First-principles data

Q: What does PBEsol on HSE06 bands with spin–orbit coupling give for wurtzite BP [P63mc] (under biaxial strain of +2.4% in the (11-20) plane)?
A: The hole mobility at 300 K (normal to the strained plane) is 5868 cm²/(V s).
Experiment gives unstrained BP (adamantine, F-43m) a hole mobility of 500 cm²/(V s) (300 K, Hall mobility).

Task: estimate the r2SCAN meta-GGA result for trigonal AlBP2 [P3m1] (uniaxially strained by -3% along [1-100]).
Answer: energy relative to the unstrained cell 9.159 meV/atom and uniaxial stress, positive in tension -6.144 GPa

Task: estimate the HSE06 hybrid DFT result for tetragonal Al3BN2P2 [P-4m2] (uniaxially strained by +0.8% along [001]).
Answer: calculated band gap 1.04 eV

Q: What does revPBE give for TaC2 [P6/mmm]?
A: The density of states within about 0.2 eV of the Fermi level is 0.451 states/eV per atom, the mean Fermi velocity is 7.623 10⁵ m/s, the Drude plasma energy (mean over directions) is 9.864 eV, the Drude plasma energy (in the basal plane) is 9.927 eV, the Drude plasma energy (along c) is 9.737 eV and the resistivity times mean free path, ρλ (mean over directions) is 4.559 10⁻¹⁶ Ω m².

Task: estimate the PET-OMat-S+D3(BJ) (machine-learned potential) result for tetragonal BaO2 [I4/mmm] (under 10 GPa).
Answer: volume 15.2 Å³/atom
Measurements on BaO2 (I4/mmm) at ambient pressure find a volume of 16.33 Å³/atom (diffraction).

Task: estimate the r2SCAN meta-GGA result for wurtzite ZnO [P63mc] (+2.25% biaxial strain in (0001), no Poisson relaxation).
Answer: hole mass (harmonic mean over directions) 0.543 m_e, energy relative to the unstrained cell 12.12 meV/atom and mean in-plane stress, positive in tension 7.036 GPa
Measurements on unstrained ZnO (wurtzite, P63mc) find a hole mass of 0.59 m_e.

Q: What does DFT (PBEsol) give for bcc Cr (remark: doubtful)?
A: The bulk modulus is 284 GPa.
Experimentally, it has a bulk modulus of 162 GPa (bcc, 298 K, from elastic constants).

Q: What does LDA+SOC give for L12 Ni3Sn [Pm-3m]?
A: The mean Fermi velocity is 1.479 10⁵ m/s.

Task: estimate the HSE06@PBE result for CuAu-ordered GaAlN2 [P-4m2].
Answer: calculated band gap 4.17 eV

Q: What does PET-OMAD-S+D3(BJ) (machine-learned potential) give for 6H-SiC [P63mc] (+1.6% biaxial strain in the (11-20) plane)?
A: The energy relative to the unstrained cell is 8.502 meV/atom and the mean in-plane stress, positive in tension is 8.195 GPa.

Task: estimate the PET-OMAD-S (machine-learned potential) result for Ta2NbRu3 [P4/mmm] (remark: without LO-TO splitting).
Answer: highest zone-center phonon 202 cm-1

Q: What does r2SCAN meta-GGA give for tetragonal BaCu2Se2 (barium copper selenide) [I4/mmm]?
A: The volume is 21.5 Å³/atom.
In experiments on it, the volume is 21.52 Å³/atom (diffraction).

Task: estimate the DFT (PBEsol) result for B2 ZrRu [Pm-3m] (+1.5% biaxial strain in the (001) plane) (remark: without LO-TO splitting).
Answer: highest zone-center phonon 182 cm-1

Q: What does DFT-LDA give for rock-salt VC [Fm-3m] (remark: without LO-TO splitting)?
A: The highest zone-center phonon is 587 cm-1.

Q: What does DFT-LDA give for breithauptite (NiSb) [P63/mmc] (at 10 GPa)?
A: The density of states within about 0.2 eV of the Fermi level is 0.449 states/eV per atom.

Q: What does DFT (PBE) give for TiMo5Pt2 [P-4m2] (remark: doubtful: it includes the strain energy of another functional's geometry)?
A: The formation energy is -0.23 eV/atom.

Q: What does DFT-LDA give for B2 RuGa (under biaxial strain of +1% in the (110) plane)?
A: The density of states within about 0.2 eV of the Fermi level is 0.888 states/eV per atom, the mean Fermi velocity is 4.829 10⁵ m/s, the Drude plasma energy (mean over directions) is 7.643 eV, the resistivity times mean free path, ρλ (mean over directions) is 5.601 10⁻¹⁶ Ω m², the energy relative to the unstrained cell is 3.263 meV/atom and the mean in-plane stress, positive in tension is 4.021 GPa.

Q: What does DFT-LDA give for L12 Pt3Sn?
A: The formation energy is -0.40 eV/atom.
In experiments on it, the formation enthalpy is -200 kJ/mol (give or take 0.022, at 298 K, by direct calorimetry).

Q: What does r2SCAN meta-GGA give for cubic Pd [Fm-3m] (under biaxial strain of -1% in the (001) plane)?
A: The resistivity at 300 K is 9.7 μΩ cm.
Experimentally, unstrained Pd (fcc, Fm-3m) has a resistivity of 10.8 μΩ cm (273 K).

Task: estimate the DFT-LDA result for GaAl2P3 [I-4m2] (+0.8% uniaxial strain along [001]).
Answer: electron effective mass 0.33 m_e

Task: estimate the PET-OMAD-S (machine-learned potential) result for W2RuPt [Pmm2].
Answer: volume 14.8 Å³/atom

Task: estimate the TASK result for trigonal ZrSiC2 [P3m1].
Answer: calculated smallest direct gap 1.400 eV

Q: What does DFT (PBEsol) give for CsCl-type MgPd [Pm-3m] (remark: doubtful)?
A: The mean Fermi velocity is 6.105 10⁵ m/s.

Q: What does PET-OMAD-S (machine-learned potential) give for cubic Al4Sb3P [P-43m]?
A: The shear modulus (Hill average) is 29.59 GPa, the Young's modulus (Hill average) is 75.75 GPa, the highest zone-centre vibration of the computed cell is 361.4 cm⁻¹, the energy of mixing from AlSb and AlP in the F-43m structure is 39.78 meV/atom, the Poisson's ratio (Hill average) is 0.280 and the Vickers hardness (empirical estimate) is 4.468 GPa.

Task: estimate the DFT (PBEsol) result for cubic CsAu intermetallic [Pm-3m] (under biaxial strain of +2.4% in the (110) plane).
Answer: shear modulus (Hill average) 7.53 GPa, Young's modulus (Hill average) 18.86 GPa, energy relative to the unstrained cell 3.325 meV/atom, mean in-plane stress, positive in tension 0.600 GPa and Poisson's ratio (Hill average) 0.252

Task: estimate the MACE-MPA-0 (machine-learned potential) result for tetragonal Zr2HfCN2 [I4/mmm].
Answer: formation energy -1.55 eV/atom

Q: What does RPBE give for Al3P2Sb [I-4m2] (remark: doubtful)?
A: The hole mass (harmonic mean over directions) is 0.288 m_e.

Task: estimate the DFT-LDA result for γ-TiAl [P4/mmm] (-2.4% uniaxial strain along [110]).
Answer: volume 15.3 Å³/atom

Task: estimate the rSCAN result for Zn3CdO4 [Pm-3m] (remark: doubtful: it includes the strain energy of another functional's geometry).
Answer: formation energy -1.39 eV/atom

Task: estimate the CHGNet 0.3.0 (machine-learned potential) result for tetragonal LaCo2B2 (lanthanum cobalt boride) [I4/mmm] ([001] axis strained by +3%, remaining dimensions unchanged).
Answer: energy relative to the unstrained cell 5.849 meV/atom and uniaxial stress, positive in tension 4.471 GPa

Task: estimate the RPBE result for SnGeSSe [R3m] (+1.5% biaxial strain in the (0001) plane).
Answer: energy relative to the unstrained cell 3.050 meV/atom and mean in-plane stress, positive in tension 1.049 GPa

Task: estimate the DFT (PBE) result for alpha-WC (under biaxial strain of +2% in the (0001) plane) (remark: without LO-TO splitting).
Answer: highest zone-center phonon 578 cm-1